Simulation summary

| crystal | symmetry | theory | remark | volume per atom [Å^3/atom] | experiment |
|---|---|---|---|---|---|
| Y4ZnGa3 | Imm2 | GGA-PBEsol | - | 23.1 | - |
| Hf3Zr3Ir4Cu2 | C2/m | SevenNet-0 (machine-learned potential) | doubtful: it relaxed to a cell whose proportions differ from the given one's by over 8% | 17.8 | - |
| LaPdGa2Al4 | P4/mmm | GGA-PBEsol | - | 18.6 | - |
| La2Ni2Sn | P4/mbm | r2SCAN+rVV10 | - | 22.1 | - |
| K2TaNbO6 | I4mm | GGA-PBEsol | - | 12.7 | - |
| SrPt2In2 | P21/m | SevenNet-0 (machine-learned potential) | - | 24.2 | - |
| CuAsSe2 | Pnma | rVV10 | - | 23.4 | - |
| zirconium tungstate | P-3m1 | r2SCAN+D3(BJ) | doubtful: it relaxed to a cell whose proportions differ from the given one's by over 8% | 15.9 | ZrW2O8 (P213): volume = 17.44 Å³/atom (diffraction) |